{"formula": "AgZrPO5", "sg": "C2/c", "xc": "SevenNet-l3i5 (machine-learned potential)", "remark": "without LO-TO splitting", "highest zone-center phonon frequency [cm⁻¹]": 1022}
{"formula": "ordered In0.375Ga0.625Se0.625S0.375", "sg": "P3m1", "xc": "r²SCAN+D3(BJ)", "hole mass (harmonic mean over directions) [m_e]": 0.388}
{"formula": "Pd3PtAg2S6", "sg": "P-3m1", "case": "at 8 GPa", "xc": "B1WC", "volume [Å³ per atom]": 16.4}
{"formula": "FeBe3", "sg": "P4/mmm", "xc": "PBEsol+SOC", "remark": "not the ground state", "density of states within about 0.4 eV of the Fermi level [states/eV per atom]": 0.521, "largest spin moment on one atom [μB]": 1.030, "largest orbital moment on one atom, in size [μB]": 0.018}
{"formula": "strontium dioxide", "sg": "Cmcm", "case": "+1.5% uniaxial strain along [001]", "xc": "r2SCAN meta-GGA", "static dielectric constant": 6.7}
{"formula": "V4CN", "sg": "P-3m1", "xc": "DFT (PBEsol)", "remark": "without LO-TO splitting", "highest zone-center phonon frequency [cm⁻¹]": 710}
{"formula": "Zr2InAl", "sg": "I-4m2", "xc": "WC", "formation energy [eV per atom]": -0.37}
{"formula": "Cs2AuI", "sg": "R3m", "xc": "RS-DDH", "computed smallest direct gap [eV]": 4.680}
{"formula": "CuAl3", "sg": "C2/m", "xc": "DFT (PBEsol)", "electron-phonon coupling constant λ": 0.410, "electrons' mean free path at 300 K [nm]": 14.23}
{"formula": "Rb3K3TeS2Se3", "sg": "R3", "case": "-1.5% uniaxial strain along [1-100]", "xc": "HSE06 hybrid DFT", "lowest optical phonon at the zone centre (negative if imaginary) [cm⁻¹]": 42.07}
{"formula": "BeHg2Zn2Se5", "sg": "I-4m2", "xc": "r2SCAN meta-GGA", "volume [Å³ per atom]": 24.0}
{"formula": "CuPd5As", "sg": "P4/mmm", "xc": "HSE06 hybrid DFT", "computed band gap [eV]": 0.00}
{"formula": "Co2AgSi2", "sg": "P4/mbm", "xc": "MACE-MPA-0 (machine-learned potential)", "elastic constant C44 [GPa]": 44.00, "Poisson's ratio (Hill average)": 0.360, "longitudinal speed of sound in a polycrystal [km/s]": 5.981, "transverse speed of sound in a polycrystal [km/s]": 2.793, "elastic Debye temperature [K]": 405.7}
{"formula": "Au2SiS3", "sg": "Cmc21", "xc": "PBEsol+U", "mean electron effective mass [electron masses]": 0.40}
{"formula": "ordered Mg0.25Cd0.75Se0.25Te0.75", "sg": "R3m", "xc": "GAM", "formation energy [eV per atom]": -0.45}
{"formula": "cubic titanium trialuminide", "case": "+1% biaxial strain in the (001) plane", "xc": "WC", "volume [Å³ per atom]": 15.6}
{"formula": "arsenic(III) selenide", "sg": "P-3m1", "case": "+2.4% biaxial strain in the (0001) plane", "xc": "rev-vdW-DF2", "remark": "without LO-TO splitting", "highest zone-center phonon frequency [cm⁻¹]": 234}
{"formula": "GeSi5C6", "sg": "P3m1", "xc": "DFT (PBEsol)", "remark": "without LO-TO splitting", "highest zone-center phonon frequency [cm⁻¹]": 922}
{"formula": "Sr4Ir4AlSnSi2", "sg": "I4mm", "xc": "HSE06 hybrid DFT", "volume [Å³ per atom]": 24.1}
{"formula": "Pb3CdTe3S", "sg": "Pmmm", "xc": "r2SCAN meta-GGA", "highest zone-centre vibration of the computed cell [cm⁻¹]": 180.5}
{"formula": "BiSAt", "sg": "P21/m", "case": "+1.5% uniaxial strain along [100]", "xc": "rVV10", "lowest optical phonon at the zone centre (negative if imaginary) [cm⁻¹]": 36.02}
{"formula": "rhombohedral lanthanum aluminum oxide", "sg": "R-3c", "case": "+1.6% uniaxial strain along [0001], other dimensions held", "xc": "HISS", "computed band gap [eV]": 6.05, "experiment": "unstrained LaAlO3 (R-3c): band gap = 5.6 eV (single crystal, optical measurement)"}
{"formula": "LaAuGa6", "sg": "P4/mmm", "case": "+1% biaxial strain in the (100) plane", "xc": "PET-OMat-S (machine-learned potential)", "energy relative to the unstrained cell [meV/atom]": 0.962, "mean in-plane stress, positive in tension [GPa]": 0.745}
{"formula": "AuCu2AsTe4", "sg": "I-42m", "xc": "HSE06 hybrid DFT", "volume [Å³ per atom]": 27.8}
{"formula": "Ti2YS", "sg": "R3m", "case": "on the lattice of Ti2InS", "xc": "r2SCAN meta-GGA", "density of states within about 0.2 eV of the Fermi level [states/eV per atom]": 0.891, "mean Fermi velocity [10⁵ m/s]": 2.354}
{"formula": "Sn2Bi2Te5", "sg": "Cm", "xc": "DFT-LDA", "remark": "doubtful: it includes the strain energy of another functional's geometry", "formation energy [eV per atom]": -0.17}
{"formula": "Rb2SnCl6", "sg": "P-3m1", "xc": "CAM-B3LYP", "computed band gap [eV]": 6.76, "experiment": "Rb2SnCl6 (Fm-3m): optical gap = 4.42 eV (powder, diffuse reflectance)"}
{"formula": "In2Ga3BP6", "sg": "Pmm2", "xc": "r2SCAN meta-GGA", "lowest optical phonon at the zone centre (negative if imaginary) [cm⁻¹]": 52.28}
{"formula": "PbSnTe2", "sg": "R3m", "case": "-2.4% uniaxial strain along [1-100]", "xc": "r2SCAN meta-GGA", "energy relative to the unstrained cell [meV/atom]": 2.361, "uniaxial stress, positive in tension [GPa]": -0.881}
{"formula": "Al2BNP2", "sg": "Cm", "xc": "HSE06 hybrid DFT", "computed band gap [eV]": 0.95}
{"formula": "Ga4SnSb2Te", "sg": "I-42m", "xc": "LMBJ", "computed band gap [eV]": 0.67}
{"formula": "YSc2InN4", "sg": "Pmmm", "case": "+2.25% biaxial strain in the (010) plane", "xc": "TM", "computed smallest direct gap [eV]": 0.684}